Q: What does PBEsol give for Ti6N5 (C2/m) (compare: elements)?
A: The V0 (PBEsol) is 10.12 Å3/atom and the PBEsol formation energy is -1.853 eV atom⁻¹.

Q: What does PBEsol give for Pd5Ga3 (Pbam) (compare: mixture)?
A: The V0 (PBEsol) is 14.30 Å3/atom and the PBEsol formation energy is -0.666 eV atom⁻¹.
As measured, it has a volume of 14.35 Å³/atom (diffraction).